Simulation summary

ZnHg2PbTe4 [No. 38] was studied in DFT-PBE, where its calculated band-gap energy equals 0.0 eV.
Within DFT-PBEsol, cubic Laves phase Al2Sc (uniaxial [111] strain of -0.75%) is found to have an average DOS within approximately ±0.2 eV of the Fermi level of 0.605 states/eV per atom, an energy difference ΔE with respect to the unstrained lattice of 0.504 meV/atom and a σ (uniaxial, tension positive) of -1.263 GPa.
Within DFT-HSE06, BeLiP [No. 129] is found to have a calculated band-gap energy of 1.9 eV.
Sn2NbS3Se3 [No. 156] (-1.5% biaxial strain parallel to (0001)) was studied in PBE+D3(BJ), where its density of states at the Fermi level equals 0.277 states/eV per atom, its energy difference ΔE with respect to the unstrained lattice equals 5.193 meV/atom and its average in-plane normal stress (+ tensile, − compressive) equals -2.438 GPa.
Cd2Sn3MgO6 [No. 99] was studied in HSE06@PBE, where its calculated band-gap energy equals 0.9 eV.
Experimentally, unstrained TaNO (C2/m) has a volume of 13.51 Å³/atom (diffraction). TaNO [C2/m] (+1.6% biaxial strain in the (001) plane) was studied in DFT-r2SCAN, where its average volume per atom equals 14 Å3/atom.
When CrSe (P63/mmc) at ambient pressure is measured, the volume is 17.69 Å³/atom (diffraction). Within DFT-r2SCAN, chromium(II) selenide (CrSe) [No. 225] (pressure: 3 GPa) is found to have an average volume per atom of 18 Å3/atom.
Within DFT-PBE, Al2GaP3 [No. 63] is found to have a ρ_calc of 2.966 g/cm³, a ⟨dNN⟩ of 2.351 Å, a lattice parameter a of 4.093 Å, a cell parameter along the b axis of 21.09 Å, a unit-cell parameter c of 5.618 Å and an average first-shell bond length around the P site of 2.436 Å.